compound & symmetry & case & method & remark & result & experiment \\
\hline
Sr4As2O & I4/mmm & (100) surface, 12.2 Å film & r2SCAN & - & E$_{vac}$ − E$_{CBM}$ 2.65 eV & - \\
monoclinic ordered Al$_{0.25}$Ga$_{0.75}$As(010) & Cm & 6.0 Å thick film & LDA & - & surface energy γ 0.78 J/m2 & - \\
trigonal ordered SnS$_{1.5}$Se$_{0.5}$ & P3m1 & bromine substitutional on sulfur (site 2 of 3), 1-in-12 doping, with +1% equibiaxial strain parallel to (0001) & PBE+D3(BJ) & - & a-axis lattice constant 3.746 Å; lattice constant c 11.80 Å; ⟨d⟩ from the doped site to its 3 NNs 2.880 Å; relative change in volume per atom 1.295 % & - \\
chalcopyrite cadmium germanium arsenide(110) & - & 8.6 Å thick film & r2SCAN & - & average nearest-neighbor distance 2.462 Å; distance between the top and bottom atomic planes of the slab 7.338 Å; minimum nearest-neighbour distance 2.329 Å & - \\
hexagonal ordered W$_{0.25}$Mo$_{0.75}$C & P$\bar{6}$m2 & oxygen substitutional on carbon (next to 6 Mo), 1 in every 12 substituted & PBE & - & electronic DOS in a window of about ±0.4 eV centered on the Fermi energy 0.169 states/eV per atom & - \\
orthorhombic tantalum(V) oxide & Cmmm & neutral oxygen interstitial, 28-atom host supercell, Ta-rich regime & WC & doubtful: it includes the strain energy of another functional's geometry & E$_{form}$ 4.61 eV & - \\
WRuP2 & Pmn21 & - & PBE & - & electronic DOS in a window of about ±0.4 eV centered on the Fermi energy 0.611 states/eV per atom & - \\
magnesia & - & - & HSE06@PBE & - & calculated maximum gap around the Fermi energy 6.632 eV; calculated gap between the highest occupied and lowest unoccupied levels 6.632 eV & band gap 7.8 eV \\
6H-silicon carbide & - & nitrogen substitutional on carbon (site 3 of 3), 1 in every 24 substituted & PBE & - & a-axis lattice constant 3.090 Å; lattice constant c 15.15 Å; ⟨d⟩ from the doped site to its 4 NNs 1.927 Å; relative change in volume per atom -0.410 % & - \\
rhombohedral lithium osmate & R$\bar{3}$c & - & PBE & doubtful: it includes the strain energy of another functional's geometry & formation energy per atom -1.32 eV per atom & - \\
rhombohedral BiBa$_{6}$Na$_{2}$SbO$_{12}$ & R$\bar{3}$ & - & PBEsol & - & electron effective mass 0.69 m0 & - \\
theta-CuAl$_{2}$(101) & - & 3.8 Å thick film & PBE+D4 & - & electronic DOS in a window of about ±0.2 eV centered on the Fermi energy 0.517 states/eV per atom & - \\
trigonal potassium aluminum molybdate(10$\bar{1}$0) & P$\bar{3}$m1 & 9.7 Å thick film & MS2 & - & VBM depth below vacuum 6.60 eV & - \\
hexagonal AlInO$_{3}$(10$\bar{1}$0) & P6$_{3}$/mmc & 11.3 Å thick film & HSE06@PBE & - & calculated band gap 2.91 eV & - \\
cubic CdAg$_{2}$Li & Fm$\bar{3}$m & - & r2SCAN & - & electronic DOS in a window of about ±0.2 eV centered on the Fermi energy 0.287 states/eV per atom; average band velocity magnitude at E$_{F}$ 12.34 10⁵ m/s & - \\
tetragonal Al$_{2}$YInN$_{4}$ & P$\bar{4}$2m & neutral yttrium monovacancy, relative to the pure elements, supercell of 32 atoms & PET-OMat-S (machine-learned potential) & - & E$_{form}$ 7.83 eV & - \\
tetragonal ordered Sn$_{0.25}$Si$_{0.75}$ & P$\bar{4}$m2 & - & GFN1-xTB (tight binding) & - & atomic volume 24.1 A^3/atom & - \\
orthorhombic CoFeB$_{2}$ & Pmc2$_{1}$ & - & PBEsol & - & a-axis lattice constant 3.005 Å; unit cell dimension b 3.909 Å; lattice constant c 5.192 Å; calculated density 7.428 g cm⁻³; average nearest-neighbor distance 1.951 Å; minimum nearest-neighbour distance 1.823 Å & - \\
AlB2-type titanium diboride & - & - & PET-OMAD-S (machine-learned potential) & - & atomic volume 8.4 A^3/atom & volume 8.59 Å³/atom (diffraction) \\
LiLa2RuO6 & P21/c & (010) surface, 5.8 Å film & PBE & not the ground state & surface energy γ 1.03 J/m2 & - \\
trigonal ordered CdS$_{0.5}$Se$_{0.5}$(11$\bar{2}$0) & P3m1 & 6.3 Å thick film & LDA & - & VBM depth below vacuum 6.05 eV & - \\
trigonal sodium selenite & P321 & neutral sodium monovacancy (site 2 of 3), relative to the pure elements, supercell of 36 atoms & vdW-DF-C09 & doubtful: it includes the strain energy of another functional's geometry & E$_{form}$ 4.58 eV & - \\
rhombohedral CoNiSi$_{4}$ & R$\bar{3}$m & - & LDA & - & electronic DOS in a window of about ±0.4 eV centered on the Fermi energy 0.206 states/eV per atom & - \\
monoclinic Co$_{3}$PtPd$_{2}$O$_{6}$(100) & C2/m & 9.8 Å thick film & PBE & - & electronic DOS in a window of about ±0.2 eV centered on the Fermi energy 0.521 states/eV per atom & - \\